r2SCAN run on Cd2CoO3 (space group Cc) (remark: not the ground state) finished: average volume per atom = 14.6 A^3/atom
HISS run on Cs2KRbSe2 (space group P-4m2) finished: average volume per atom = 45.5 A^3/atom
r2SCAN run on Na2CoO2 (space group R-3m) finished: average volume per atom = 14.5 A^3/atom
r2SCAN+D3(BJ)-ATM run on AgCd2AlTe4 (space group I-42m) finished: average volume per atom = 32.5 A^3/atom
r2SCAN run on MgLi2SiTe4 (space group I-42m), +1% uniaxial strain along [100] finished: average volume per atom = 30.4 A^3/atom
rev-vdW-DF2 run on h-BN (space group P63/mmc) finished: average volume per atom = 8.9 A^3/atom [expt.: volume 9.04 Å³/atom (diffraction)]
optB88-vdW run on HfSi6V2 (space group C222) finished: average volume per atom = 14.2 A^3/atom
r2SCAN+D3(BJ)-ATM run on P2S6Ti (space group R3) finished: average volume per atom = 22.2 A^3/atom [expt.: P2S6Ti (Fdd2): volume 24.13 Å³/atom (diffraction)]
PET-MAD-S 1.6+D3(BJ) (machine-learned potential) run on PtSeSr2 (space group R-3m) finished: average volume per atom = 29.2 A^3/atom
PBEsol run on LaPtAs (space group I41md) finished: average volume per atom = 22.1 A^3/atom
rigid-ion Morse (force field) run on O4SiTi (space group I-4), (001) biaxial strain, ε = +2% finished: average volume per atom = 20.2 A^3/atom
PBEsol run on As2Ga3InSb2 (space group R3m), (11-20) biaxial strain, ε = +3% finished: average volume per atom = 28.0 A^3/atom